Simulation summary

Zr2Si [I4/mcm] (+4.5% biaxial strain in the (001) plane) was studied in PET-MAD-S 1.6 (machine-learned potential), where its mean atomic volume equals 20.8 Å^3/atom. Experiment gives unstrained Zr2Si (I4/mcm) a volume of 19.29 Å³/atom (diffraction). tetragonal S1 Se1 Zn2 [P4̄m2, No. 115] was studied in r²SCAN, where its heat of formation equals -0.90 eV/atom. Within GGA-PBE, rhombohedral Co1 Ni1 Si8 V2 [R3m, No. 160] is found to have a D(E) averaged from about 0.4 eV below to about 0.4 eV above E_F of 0.453 states/eV per atom. rhombohedral Al1 Ga1 Sb2 [R3m, No. 160] was studied in MACE-MPA-0 (machine-learned potential), where its heat of formation equals -0.17 eV/atom. tetragonal Ba3 Hf1 O9 Sn2 [P4/mmm, No. 123] was studied in HSE06@PBE, where its calculated electronic band gap equals 3.26 eV. Within GGA-PBEsol, wurtzite MgTe [P63mc] is found to have a bulk modulus of 36 GPa. Within GW (G₀W₀@PBEsol), trigonal Ca1 P2 Zn2 [P3̄m1, No. 164] is found to have a calculated electronic band gap of 1.54 eV. Within GGA-PBEsol, monoclinic Au1 Co1 Te4 [P2₁/c, No. 14] (remark: doubtful) is found to have a heat of formation of -0.14 eV/atom. Within PBE+D3(BJ), monoclinic S3 Se1 Sn2 [Cm, No. 8] (under biaxial strain of +2.4% in the (100) plane) is found to have a longest Sn–neighbour distance in the first coordination sphere of 2.731 angstrom and a strain component in the direction normal to (100) of -2.189 %. Within LDA, a 2D slab of Se1 Te1 Ti1 is found to have an E_vac − E_VBM of 5.73 eV. 6H-carborundum [P6₃mc, No. 186] (initial space group P63mc, form 2) was studied in GGA-PBE, where its mean atomic volume equals 10.5 Å^3/atom. In the lab, it shows a volume of 10.36 Å³/atom (6-layer polytype, diffraction). Nb3Si3C4Ge2 [P3m1] (at 20 GPa) was studied in GGA-PBE, where its mean atomic volume equals 13.0 Å^3/atom. Within PBE+D3, silver(I) iodide-IV (under biaxial strain of +1.5% in the (001) plane) is found to have a mean atomic volume of 31.9 Å^3/atom. As measured, unstrained AgI (P6mm) has a volume of 34.45 Å³/atom (diffraction). Within GGA-PBE, hexagonal Mo1 N2 W1 [P6̄m2, No. 187] (25% unlike-species pairs, P6̄m2 ordering) is found to have a D(E) averaged from about 0.4 eV below to about 0.4 eV above E_F of 0.574 states/eV per atom. Within PET-OMAD-S (machine-learned potential), orthorhombic Ga2 Li1 Na1 Se4 [C222₁, No. 20] (under uniaxial strain of +0.5% in the [010] direction) is found to have a mean atomic volume of 25.5 Å^3/atom. trigonal Cd1 O2 Zn1 [P3m1, No. 156] (under biaxial strain of +4.5% in the (0001) plane) was studied in PBE+D4, where its mean atomic volume equals 14.8 Å^3/atom.